compound; space group; theory; V/N [Å³/atom]; experiment
SmS; Fm-3m; DFT (PBE); 22.7; volume 23.15 Å³/atom (diffraction)